Simulation summary

* BClBrI (P2_1/m): rVV10 volume 31 Å³ per atom
* In3P2As (Pmn2_1): r2SCAN volume 27 Å³ per atom
* MoN (P63/mmc): AM05 volume 10 Å³ per atom [experimental value: MoN (P63mc): volume 10.01 Å³/atom (diffraction)]
* Ru2RhNiAl4 (Pmm2), -2% uniaxial strain along [100]: PBEsol volume 13 Å³ per atom
* SrPdP (I4_1md), -1% strain applied along the [100] axis: SG4 volume 21 Å³ per atom
* Cs2MgI4 (I4/mmm): LAK volume 47 Å³ per atom
* Cs2KAg3C6 (C2/m): PBEsol (remark: doubtful: it relaxed to a cell whose proportions differ from the given one's by over 8%) volume 28 Å³ per atom
* wurtzite ZnTe (P63mc), +0.75% biaxial strain in the (10-10) plane: bond-order (force field) volume 28 Å³ per atom [experimental value: unstrained ZnTe (P63mc): volume 27.59 Å³/atom (diffraction)]
* MgPb2SnS4 (P2/m): TM volume 23 Å³ per atom
* Mg2YPd2 (I4/mmm): HSE06 volume 20 Å³ per atom
* Na2TlInF6 (R3): SevenNet-0 (machine-learned potential) volume 17 Å³ per atom
* platinum monoboride (I4_1/amd): r2SCAN-L volume 11 Å³ per atom [experimental value: PtB (P63/mmc): volume 9.91 Å³/atom (diffraction)]
* Al3AsSb2 (Imm2), at 4.5 GPa: PBEsol volume 25 Å³ per atom
* La4O (Pm-3m), (110) in-plane biaxial strain of -0.8%: r2SCAN volume 28 Å³ per atom
* molybdenum diphosphide (C2/m), at 3 GPa: HSE06 volume 14 Å³ per atom
* RbSnInBr4Cl2 (C2): HISS volume 38 Å³ per atom
* Rb3NbSe4 (I-43m): TPSSh volume 38 Å³ per atom
* CsK2Cu3As2 (R-3m), at 4 GPa: PBEsol volume 22 Å³ per atom
* VNb2W3 (P4/mmm): PET-MAD-S 1.6 (machine-learned potential) volume 16 Å³ per atom
* RbBiSTe (R3m): PBEsol volume 33 Å³ per atom
* MnCo2Al (Fm-3m), +2.4% biaxial strain in the (111) plane: r2SCAN volume 12 Å³ per atom
* BeCdZn2Se4 (R3m): PBEsol volume 22 Å³ per atom
* ordered MgTe0.25Se0.75 (P6_3mc): PBEsol volume 28 Å³ per atom
* Ti2Pt2GeSi (R3m): LDA volume 17 Å³ per atom